Simulation summary

At the DFT-r2SCAN level, a (1 0 1)-oriented RuNiSi4 surface in P4/mmm, tetragonal (15.9 Å thick) (remark: doubtful: the cells may differ in a second way, such as a distortion that only some of them made, so their differences needn't come from the stated change) shows a D(E) averaged from about 0.2 eV below to about 0.2 eV above EF of 0.281 states/eV per atom. At the DFT-PBEsol level, a (0 0 1)-oriented C54 TiGe2 surface (10.9 Å thick) shows a D(E) averaged from about 0.2 eV below to about 0.2 eV above EF of 0.714 states/eV per atom. According to DFT-PBEsol, a (1 0 0)-oriented NdRh2Si2 surface in I4/mmm, tetragonal (4.1 Å thick) (remark: doubtful) has a D(E) averaged from about 0.2 eV below to about 0.2 eV above EF of 0.717 states/eV per atom. At the DFT (LDA) level, the (11-20) surface of SiTiN2 in R-3m (6.9 Å film) shows a D(E) averaged from about 0.2 eV below to about 0.2 eV above EF of 0.389 states/eV per atom. At the DFT-PBE level, MgMnGe in P4/nmm, tetragonal shows a D(E) averaged from about 0.2 eV below to about 0.2 eV above EF of 0.529 states/eV per atom, a near-EF spin polarization of -27.02 % and a max. atomic spin moment ms of 2.083 μ_B. Experiment gives MgMnGe (P4/nmm) an ordered moment of 3.3 μB (for Mn, give or take 0.1, if the moments lie in the basal plane, at 2 K, by neutron diffraction). At the DFT (LDA) level, the (100) surface of MnP-type NiSi in Pnma (7.8 Å film) shows a D(E) averaged from about 0.2 eV below to about 0.2 eV above EF of 0.555 states/eV per atom. According to PBE+D3(BJ), ordered Hf0.5Zr0.5SeTe in C2/m, monoclinic has a D(E) averaged from about 0.2 eV below to about 0.2 eV above EF of 0.194 states/eV per atom. At the DFT-r2SCAN level, Ti3CN2 in Immm shows a D(E) averaged from about 0.2 eV below to about 0.2 eV above EF of 0.347 states/eV per atom. At the DFT-PBE level, PdAu in R-3m, rhombohedral shows a D(E) averaged from about 0.2 eV below to about 0.2 eV above EF of 0.631 states/eV per atom and a mean Fermi speed of 5.248 10⁵ m/s. At the DFT-PBE level, the (11-20) surface of MoRu in P-6m2 (8.2 Å film) shows a D(E) averaged from about 0.2 eV below to about 0.2 eV above EF of 1.012 states/eV per atom. At the DFT-r2SCAN level, a (11-20)-oriented AlB2-type ThAl2 surface (11.0 Å thick) shows a D(E) averaged from about 0.2 eV below to about 0.2 eV above EF of 0.583 states/eV per atom. According to DFT-PBEsol, a (1 1 0)-oriented body-centered cubic Li surface (12.1 Å thick) has a D(E) averaged from about 0.2 eV below to about 0.2 eV above EF of 0.515 states/eV per atom. At the rev-vdW-DF2 level, ordered SnS0.5SeTe0.5 in Pm, monoclinic shows a D(E) averaged from about 0.2 eV below to about 0.2 eV above EF of 0.163 states/eV per atom. According to DFT (LDA), a (1 1 0)-oriented gamma-CuTi-type ZrAg surface (4.9 Å thick) has a D(E) averaged from about 0.2 eV below to about 0.2 eV above EF of 1.129 states/eV per atom. According to DFT-r2SCAN, a (1 1 0)-oriented WMo6 surface in C2/m, monoclinic (8.7 Å thick) has a D(E) averaged from about 0.2 eV below to about 0.2 eV above EF of 0.859 states/eV per atom. According to DFT-PBE, a (1 0 1)-oriented ZnIn2 surface in I4/mcm, tetragonal (6.6 Å thick) has a D(E) averaged from about 0.2 eV below to about 0.2 eV above EF of 0.536 states/eV per atom. According to DFT-PBEsol, the (110) surface of FePt2Ni in Pmmm (4.3 Å film) has a D(E) averaged from about 0.2 eV below to about 0.2 eV above EF of 1.212 states/eV per atom, a near-EF spin polarization of -40.88 % and a max. atomic spin moment ms of 3.142 μ_B. According to DFT-PBE, a (1 1 0)-oriented ordered Si0.5Ge0.5C surface in P4/mmm, tetragonal (6.4 Å thick) (remark: doubtful) has a D(E) averaged from about 0.2 eV below to about 0.2 eV above EF of 0.414 states/eV per atom. At the DFT-PBE level, KFe2As2 in I4/mmm shows a D(E) averaged from about 0.2 eV below to about 0.2 eV above EF of 0.828 states/eV per atom, a near-EF spin polarization of -64.73 % and a max. atomic spin moment ms of 0.961 μ_B. At the r2SCAN+rVV10 level, AgPt3Au2 in C2 shows a D(E) averaged from about 0.2 eV below to about 0.2 eV above EF of 0.622 states/eV per atom. According to DFT-PBEsol, the (100) surface of HfZrN in Cmmm (15.0 Å film) has a D(E) averaged from about 0.2 eV below to about 0.2 eV above EF of 0.634 states/eV per atom. At the DFT-PBEsol level, a (10-10)-oriented hcp Ir surface (7.1 Å thick) shows a D(E) averaged from about 0.2 eV below to about 0.2 eV above EF of 1.313 states/eV per atom. According to DFT-PBE, gamma-ZrH has a D(E) averaged from about 0.2 eV below to about 0.2 eV above EF of 0.542 states/eV per atom and a mean Fermi speed of 3.533 10⁵ m/s. According to PW91, a (100)-oriented film of TiSi (thickness ~10 Å, V replacing the outermost Si atoms) has a D(E) averaged from about 0.2 eV below to about 0.2 eV above EF of 1.020 states/eV per atom. According to DFT-PBEsol, FeNiAs4 in R-3m, rhombohedral has a D(E) averaged from about 0.2 eV below to about 0.2 eV above EF of 0.580 states/eV per atom. According to DFT-PBE, the (100) surface of CuSnO2 in I4mm (7.7 Å film) has a D(E) averaged from about 0.2 eV below to about 0.2 eV above EF of 0.482 states/eV per atom, a near-EF spin polarization of -40.41 % and a max. atomic spin moment ms of 0.350 μ_B. According to DFT-PBE, AlCu in P4/mmm, tetragonal has a D(E) averaged from about 0.2 eV below to about 0.2 eV above EF of 0.310 states/eV per atom and a mean Fermi speed of 9.423 10⁵ m/s. At the DFT-PBE level, a (100)-oriented film of TiGa3 (thickness ~8 Å, Si replacing the outermost Ga atoms) shows a D(E) averaged from about 0.2 eV below to about 0.2 eV above EF of 0.451 states/eV per atom. At the vdW-DF level, a (0 0 1)-oriented cubic ZrN surface (13.8 Å thick) shows a D(E) averaged from about 0.2 eV below to about 0.2 eV above EF of 0.291 states/eV per atom. At the DFT-PBE level, a (11-20)-oriented ordered GaP0.5Sb0.5 surface in R-3m, rhombohedral (5.6 Å thick) shows a D(E) averaged from about 0.2 eV below to about 0.2 eV above EF of 0.582 states/eV per atom. According to DFT-PBEsol, Ta2CS in R-3m, rhombohedral has a D(E) averaged from about 0.2 eV below to about 0.2 eV above EF of 0.328 states/eV per atom and a mean Fermi speed of 5.646 10⁵ m/s. According to DFT-r2SCAN, a (1 1 0)-oriented WNi surface in P4/mmm, tetragonal (3.7 Å thick) has a D(E) averaged from about 0.2 eV below to about 0.2 eV above EF of 1.238 states/eV per atom.